DFT results

Pb2BaF6 [Pnma, No. 62] by PBE0 → computed direct band gap 6.69 eV, computed Eg (with SOC) 6.07 eV, D_calc 7.19 g/cm^3, energy above the convex hull of competing phases 29 meV/atom
GeSiH2Cl6 [P3, No. 143] by r2SCAN+rVV10 → atomic volume 25.1 A^3/atom
MnCN2 [Pnnm, No. 58] by r2SCAN meta-GGA → D_calc 3.60 g/cm^3, energy above the convex hull of competing phases 56 meV/atom, crystal binding energy relative to isolated atoms 5.36 eV per atom
CaKGeS3 [Cm, No. 8] by HSE06 hybrid DFT → computed direct band gap 3.54 eV
Ti2SrBaO6 [Fm-3m, No. 225] by r2SCAN meta-GGA → net magnetic moment μ 0.00 μB per atom
VCrO3 [R-3, No. 148] by r2SCAN+rVV10 → atomic volume 9.7 A^3/atom
InCuCs2Cl6 [P-3m1, No. 164] by r2SCAN+rVV10 → atomic volume 27.5 A^3/atom
fergusonite TaLuO4 [C2/c, No. 15] by the Bethe-Salpeter equation (on r2SCAN's bands) → lowest singlet exciton binding energy from the Bethe–Salpeter equation 0.987 eV, splitting between the lowest singlet and the lowest bright exciton 468 meV, E(first non-dark singlet) − E(S1) 0.000 meV, total oscillator strength f_tot of the first bright exciton 0.86 per nm³, lowest bright exciton oscillator strength for optimally polarised light 2.6 per nm³, singlet–triplet energy gap ΔEST 115.6 meV
Co2CaSiO6 [Pm, No. 6] by r2SCAN+U → enthalpy of formation -2.06 eV per atom
MgBr2O6 [P21/c, No. 14] by r2SCAN meta-GGA → computed energy gap 4.85 eV
Cd3SeS2I4 [Pm, No. 6] by HSE06 hybrid DFT → enthalpy of formation -0.55 eV per atom
MnLu6Te2 [P-62m, No. 189] by r2SCAN meta-GGA → enthalpy of formation -0.63 eV per atom
MgAl2SnAs4 [I-4] by r2SCAN+rVV10 → D_calc 4.15 g/cm^3, energy above the convex hull of competing phases 11 meV/atom, crystal binding energy relative to isolated atoms 3.62 eV per atom
HgFeCsAs [P4/nmm, No. 129] by DFT (PBE) → largest atomic magnetic moment 2.20 Bohr magnetons, magnetization 0.00 T, magnitude of the spin polarisation of the Fermi-level density of states 0.0 %, energy gain of the FM state over the most stable alternative spin configuration -101 meV per magnetic atom
Eu2SiO4 [C2221, No. 20] by r2SCAN+rVV10 → computed direct band gap 0.20 eV; vs observed: Eu2SiO4 (P21/c): band gap = 2.5 eV (295 K, optical absorption edge)
NaB6 [Pm-3m, No. 221] by DFT (PBE) → net magnetic moment μ 0.00 μB per atom